Calculated properties

Within r²SCAN, Zr2CdN (space group Cmcm) is found to have a volume of 17.0 Å³/atom. Within HSE06+BSE, CsRbGa2S4 (space group C2) is found to have a binding energy of the lowest direct exciton of 0.722 eV and a refractive index at 589 nm with excitons of 2.142. Within MS2, BeCd3Te3Se (space group R3m) (remark: doubtful: it includes the strain energy of another functional's geometry) is found to have a formation energy of -0.43 eV/atom. Within r²SCAN, Sn3Pb2Si3 (space group Amm2) (at 3 GPa) (remark: without LO-TO splitting) is found to have a highest zone-center phonon of 417 cm-1. Within RPA@r2SCAN, cubic BP is found to have a formation energy of -0.52 eV/atom. Experiment gives BP (F-43m) a formation enthalpy of -115.5 kJ/mol (298 K, fluorine combustion calorimetry). BeZn3S2Se2 (space group Cmm2) (-0.5% biaxial strain in the (001) plane) was studied in DD-PBE0, where its calculated band gap equals 3.38 eV. ScPt2Zn3 (space group P6/mmm) was studied in PET-MAD-S 1.6 (machine-learned potential) (remark: without LO-TO splitting), where its highest zone-center phonon equals 297 cm-1. Within r2SCAN+D4, RbK2Cu3AsP (space group R3m) is found to have a hole mass (harmonic mean over directions) of 0.796 m_e, a highest zone-centre vibration of the computed cell of 363.2 cm⁻¹ and an energy of mixing from RbK2Cu3As2 and RbK2Cu3P2 in the R-3m structure of 0.290 meV/atom.